Calculations on C$_6$H$_{18}$Cr$_2$N$_{12}$ (R$\bar{3}$, #148) (at 4 GPa) with rVV10 yield an atomic volume of 8.8 Å3/atom. Calculations on Co$_5$Ga$_3$ (Cmmm, #65) with MACE-MPA-0 (machine-learned potential) yield an atomic volume of 11.8 Å3/atom. With PET-OMAD-S (machine-learned potential), we obtain for Hf$_5$Sb$_4$ (I4/m, #87) an atomic volume of 24.0 Å3/atom. In experiments on C15H15N3O2 (P-1) at ambient pressure, the volume is 9.46 Å³/atom (120 K, diffraction). With SevenNet-0+D3(BJ) (machine-learned potential), we obtain for C$_{15}$H$_{15}$N$_3$O$_2$ (P$\bar{1}$, #2) (at 4 GPa) an atomic volume of 7.5 Å3/atom.